First-principles data

## CdHgZn2Se4 (P3m1), shear strain of +6.75% between the [11-20] and [1-100] directions
PET-OMAD-S (machine-learned potential) results
remark: without LO-TO splitting
maximum zone-center phonon frequency (no LO-TO splitting): 223 cm-1

## ScGaO3 (R-3c)
DFT-HSE06 results
remark: without LO-TO splitting
maximum zone-center phonon frequency (no LO-TO splitting): 718 cm-1

## Mg2ZrCu (I4/mmm)
PET-OMat-S (machine-learned potential) results
remark: without LO-TO splitting
maximum zone-center phonon frequency (no LO-TO splitting): 256 cm-1

## NbCo4Ag (F-43m)
DFT-PBEsol results
remark: without LO-TO splitting
maximum zone-center phonon frequency (no LO-TO splitting): 385 cm-1

## cubic ZrC, biaxially strained by -1.5% in the (110) plane
DFT (LDA) results
remark: without LO-TO splitting
maximum zone-center phonon frequency (no LO-TO splitting): 500 cm-1
measured: unstrained ZrC (Fm-3m): zone-centre TO phonon = 434 cm⁻¹ (zone-centre optical mode, TO and LO not distinguished)

## HfTa2WO10 (P4mm)
DFT-HSE06 results
remark: without LO-TO splitting
maximum zone-center phonon frequency (no LO-TO splitting): 1048 cm-1

## Hf2MnRh (P4/mmm), under uniaxial strain of +1.6% in the [110] direction
DFT-r2SCAN results
remark: without LO-TO splitting
maximum zone-center phonon frequency (no LO-TO splitting): 246 cm-1

## Sr2NiCu (Amm2)
DFT-HSE06 results
remark: without LO-TO splitting
maximum zone-center phonon frequency (no LO-TO splitting): 169 cm-1

## Mg2WO5 (Cmcm)
DFT-PBEsol results
remark: without LO-TO splitting
maximum zone-center phonon frequency (no LO-TO splitting): 869 cm-1

## RbAg2H2F (I4/mmm)
DFT-r2SCAN results
remark: without LO-TO splitting
maximum zone-center phonon frequency (no LO-TO splitting): 1485 cm-1

## Co4Ga3Ge (P4/mmm), under uniaxial strain of +0.5% in the [110] direction
DFT-PBEsol results
remark: without LO-TO splitting
maximum zone-center phonon frequency (no LO-TO splitting): 246 cm-1

## chalcopyrite CdSiAs2 (I-42d), +2% biaxial strain in the (100) plane, other dimensions held
PET-MAD-S 1.6 (machine-learned potential) results
remark: without LO-TO splitting
maximum zone-center phonon frequency (no LO-TO splitting): 365 cm-1

## MgGaPd2 (Fm-3m)
DFT-r2SCAN results
remark: without LO-TO splitting
maximum zone-center phonon frequency (no LO-TO splitting): 282 cm-1

## In3AsS2Se4 (Cm)
rVV10 results
remark: without LO-TO splitting
maximum zone-center phonon frequency (no LO-TO splitting): 242 cm-1

## CaMg2Cu2 (I4/mmm)
optB88-vdW results
remark: without LO-TO splitting
maximum zone-center phonon frequency (no LO-TO splitting): 315 cm-1

## AgSn2Te3 (Immm)
PET-MAD-S 1.6 (machine-learned potential) results
remark: without LO-TO splitting
maximum zone-center phonon frequency (no LO-TO splitting): 111 cm-1

## NbMo2C (Cmcm), lattice parameters set to NbV2C values
DFT-HSE06 results
remark: without LO-TO splitting
maximum zone-center phonon frequency (no LO-TO splitting): 657 cm-1

## Nb10SnPb (C2/m), under uniaxial strain of -1.5% in the [100] direction
DFT-r2SCAN results
remark: without LO-TO splitting
maximum zone-center phonon frequency (no LO-TO splitting): 249 cm-1

## BeTe (P-3m1)
optB86b-vdW results
remark: without LO-TO splitting
maximum zone-center phonon frequency (no LO-TO splitting): 471 cm-1
measured: BeTe (F-43m): highest zone-centre phonon = 461 cm⁻¹ (film, Raman scattering)

## Ag8CuNi (Cmmm)
DFT-r2SCAN results
remark: without LO-TO splitting
maximum zone-center phonon frequency (no LO-TO splitting): 200 cm-1

## Zn2HgPI3 (Pm)
DFT-PBEsol results
remark: without LO-TO splitting
maximum zone-center phonon frequency (no LO-TO splitting): 377 cm-1

## ordered PtSe1.5Te0.5 (P3m1), at 2 GPa
rVV10 results
remark: without LO-TO splitting
maximum zone-center phonon frequency (no LO-TO splitting): 203 cm-1

## F (I4/m), at 1 GPa
PET-OMat-S+D3(BJ) (machine-learned potential) results
remark: without LO-TO splitting
maximum zone-center phonon frequency (no LO-TO splitting): 969 cm-1

## ordered Sr0.5Ca0.5F2 (R-3m)
DFT-r2SCAN results
remark: without LO-TO splitting
maximum zone-center phonon frequency (no LO-TO splitting): 333 cm-1

## V5Pd (Cmmm)
HSE03 results
remark: without LO-TO splitting
maximum zone-center phonon frequency (no LO-TO splitting): 300 cm-1

## BaSr2CaSe4 (P2/m)
DFT-HSE06 results
remark: without LO-TO splitting
maximum zone-center phonon frequency (no LO-TO splitting): 187 cm-1

## Ge5C (P3m1)
GFN1-xTB (tight binding) results
remark: without LO-TO splitting
maximum zone-center phonon frequency (no LO-TO splitting): 515 cm-1

## Ba2RuInO6 (Fm-3m), biaxially strained by +1% in the (111) plane
SevenNet-0 (machine-learned potential) results
remark: not the ground state; without LO-TO splitting
maximum zone-center phonon frequency (no LO-TO splitting): 690 cm-1

## BaMgIn3 (I-4m2), biaxially strained by +1% in the (001) plane
DFT-PBEsol results
remark: without LO-TO splitting
maximum zone-center phonon frequency (no LO-TO splitting): 194 cm-1

## ZnPb3S2Se2 (Pmm2)
PET-OMAD-S (machine-learned potential) results
remark: without LO-TO splitting
maximum zone-center phonon frequency (no LO-TO splitting): 222 cm-1

## InAl4PAs4 (Imm2)
DFT-HSE06 results
remark: without LO-TO splitting
maximum zone-center phonon frequency (no LO-TO splitting): 430 cm-1

## Al2AsSb (I-42d), +1.2% biaxial strain in the (001) plane
DFT-PBEsol results
remark: without LO-TO splitting
maximum zone-center phonon frequency (no LO-TO splitting): 351 cm-1